Calculated properties

PbSiSb₂ (space group R3m) by revTPSS (remark: doubtful: it includes the strain energy of another functional's geometry) -> energy of formation 0.37 eV per atom
In₂PBi (space group R3m) by GGA-PBE -> volume 32.9 Å³ per atom
ordered AlTe₀.₅Se₀.₅ (space group R3m) by PBE+D3(BJ) -> volume 27.4 Å³ per atom
MgCd₅Se₃Te₃ (space group P3m1), +1% uniaxial strain parallel to [0001] by TPSS -> computed band gap 0.53 eV
RhAl (space group Pm-3m), on the lattice of NiAl by revPBE -> density of states within about 0.2 eV of the Fermi level 0.202 states/eV per atom, mean Fermi velocity 6.800 10⁵ m/s
FeCoNi₂ (space group Pmma), -0.8% biaxial strain parallel to (001) by EAM (force field) -> volume 11.0 Å³ per atom
Ba2CoWO6 (space group Fm-3m) by GGA-PBEsol -> net moment 0.30 μB per atom [measured: saturation moment per atom 0.21 μB (in a saturating field, 1.6 K, pulsed-field magnetization)]
SrHf₃O₆ (space group P4/mmm) by GGA-PBEsol -> energy of formation -2.75 eV per atom